Calculated properties

We ran r2SCAN on Zr5In2Cd (space group I4/mmm) and found that its atomic volume is 22 Å³/atom.
We ran r2SCAN on Zn2LaAuTe4 (space group P2/m) and found that its atomic volume is 28 Å³/atom.
When TiReFe4 (space group F-43m) is calculated with PET-OMat-S (machine-learned potential), the atomic volume is 12 Å³/atom.
When K2PdF3Br (space group Amm2) is calculated with r2SCAN, the atomic volume is 20 Å³/atom.
We ran PBEsol on MnFe2Si3 (space group Cmmm) and found that its atomic volume is 13 Å³/atom.
We ran r2SCAN on CaY2Pt3 (space group P4/mmm) and found that its atomic volume is 21 Å³/atom.
We ran MS2 on Cs2HI (space group P4/mbm) (-0.5% biaxial strain in the (001) plane) and found that its atomic volume is 43 Å³/atom.
When carbon disulfide (space group P4_2/mnm) (at 0.5 GPa) is calculated with rVV10, the atomic volume is 24 Å³/atom.
When KLaNb2O6 (space group C2/m) is calculated with r2SCAN, the atomic volume is 18 Å³/atom.
We ran PBEsol on Eu2O2Se (space group P-3m1) and found that its atomic volume is 18 Å³/atom.
We ran HSE06+D3 on krypton (space group P6_3/mmc) and found that its atomic volume is 57 Å³/atom.
When CaPb2Te3 (space group C2/c) is calculated with PBEsol, the atomic volume is 33 Å³/atom.
We ran r2SCAN+rVV10 on C3H3IO2 (space group Cmce) and found that its atomic volume is 13 Å³/atom. In the lab, it shows a volume of 13.97 Å³/atom (213 K, diffraction).
When Zr2PdSi2 (space group Immm) (+1% uniaxial strain along [010]) is calculated with PBEsol, the atomic volume is 17 Å³/atom.
When CO2 (space group Pbcn) is calculated with HSE06+D3 (remark: doubtful: two programs disagree under rVV10), the atomic volume is 15 Å³/atom. In the lab, CO2 (Pa-3) shows a volume of 14.82 Å³/atom (150 K, diffraction).
We ran r2SCAN+D3(BJ) on C8H8BrNO2 (space group P2_1) (at 2 GPa) and found that its atomic volume is 9 Å³/atom. As measured, C8H8BrNO2 (P21) at ambient pressure has a volume of 10.97 Å³/atom (296 K, diffraction).
We ran r2SCAN on Cs2Na2ZrSe4 (space group C222) and found that its atomic volume is 38 Å³/atom.
We ran PBEsol on NaLi3PtO4 (space group P1) (Cm order with 54% unlike pairs) and found that its atomic volume is 11 Å³/atom.
When ZnGaAlS4 (space group I-4) (-2.4% biaxial strain in the (001) plane) is calculated with PBEsol, the atomic volume is 20 Å³/atom.
We ran PBEsol on Zn2InSb2 (space group I4/mmm) (+2.4% biaxial strain in the (110) plane) and found that its atomic volume is 24 Å³/atom.
When Hg3Zn2Te5 (space group Cm) is calculated with PET-OMat-S (machine-learned potential), the atomic volume is 34 Å³/atom.
When CuLaPd (space group P-62m) is calculated with PET-OMat-S (machine-learned potential), the atomic volume is 21 Å³/atom.
When Ca5Bi2O2 (space group P4/mmm) (+2.4% biaxial strain in the (001) plane) is calculated with PBEsol+D3, the atomic volume is 24 Å³/atom.
We ran PBEsol on CaPb2Hf3O9 (space group Cmmm) (at 3 GPa) and found that its atomic volume is 13 Å³/atom.